| compound | space group | case | functional | remark | result | measured |
|---|---|---|---|---|---|---|
| zinc-blende InP | F-43m | +0.5% biaxial strain in the (001) plane | mBJ | - | calculated minimum direct band gap 1.327 eV | unstrained InP (zincblende, F-43m): band gap 1.42 eV |
| HgZnS2 | Cm | - | DFT (LDA) | - | V/N 21.7 Å3/atom | - |
| HfTiN2 | P4/mmm | +1.2% shear deformation between [100] and [001] | vdW-DF | - | density of states within about 0.2 eV of the Fermi energy 0.445 states/eV per atom; ⟨vF⟩ 6.852 10⁵ m/s; elastic strain energy 0.604 meV per atom; shear stress σs 1.509 GPa | - |
| TiIrSi2 | Pmmm | - | PET-OMat-S (machine-learned potential) | - | frequency of the lowest Γ-point optical mode (negative values denote imaginary frequencies) 97.34 cm⁻¹ | - |
| GaSc3O6 | R3 | under biaxial strain of -1% in the (0001) plane | DFT-r2SCAN | - | strain perpendicular to the (0001) plane 0.928 % | - |
| Nb2Te3Se | - | atomically thin sheet | DFT-PBE | doubtful | work function Φ 4.73 eV | - |
| TiNbGe2 | Cmmm | +3.6% shear deformation between [010] and [001] | DFT (LDA) | - | density of states within about 0.2 eV of the Fermi energy 0.552 states/eV per atom | - |
| wolfram | - | - | DFT-PBE | - | C44 143.2 GPa; Poisson's ratio (Hill) 0.290; speed of sound (longitudinal, polycrystalline) 5.161 km s⁻¹; aggregate shear-wave velocity VS 2.806 km s⁻¹; θD^el 368.6 K | C44 161 GPa (cubic, single crystal, 298 K, adiabatic), Poisson's ratio 0.284 (bcc, 293 K), longitudinal speed of sound 5.2 km/s (298 K), transverse speed of sound 2.873 km/s, Debye temperature 310 K (bcc, mean value) |
| RuNi3Si4 | R3 | - | optB88-vdW | doubtful: it includes the strain energy of another functional's geometry | E_form -0.38 eV per atom | - |
| Mg2SnGeO6 | R3 | - | DFT-PBE | - | calculated minimum direct band gap 2.473 eV | - |
| CdMg2ZnO4 | Pm | +1.12% shear deformation between [010] and [001] | DFT-PBEsol | - | hole conductivity effective mass (directional harmonic mean) 1.025 mₑ; elastic strain energy 0.168 meV per atom; shear stress σs 0.374 GPa | - |
| half-Heusler HfNiPb | - | - | DFT-PBEsol | - | frequency of the lowest Γ-point optical mode (negative values denote imaginary frequencies) 143.5 cm⁻¹ | - |
| Sn3Ge2SiN8 | C2/m | uniaxial strain ∥ [001]: +2% | DFT-PBEsol | doubtful | hole conductivity effective mass (directional harmonic mean) 0.933 mₑ | - |
| Sn4S5Se3 | Pm | ordering with Pm symmetry, 54% of pairs unlike | MACE-MPA-0+D3(BJ) (machine-learned potential) | - | E_form -0.50 eV per atom | - |
| diphosphorus pentaselenide | Fdd2 | - | DFT-PBEsol | - | lattice parameter a 10.09 Å; b lattice parameter 22.46 Å; c 6.884 Å; theoretical density 3.889 g/cc; average nearest-neighbor distance 2.171 Å; shortest Se nearest-neighbour distance 2.080 Å | - |
| Hf2SnO6 | I4/mmm | - | DFT-PBEsol | - | V/N 10.7 Å3/atom | - |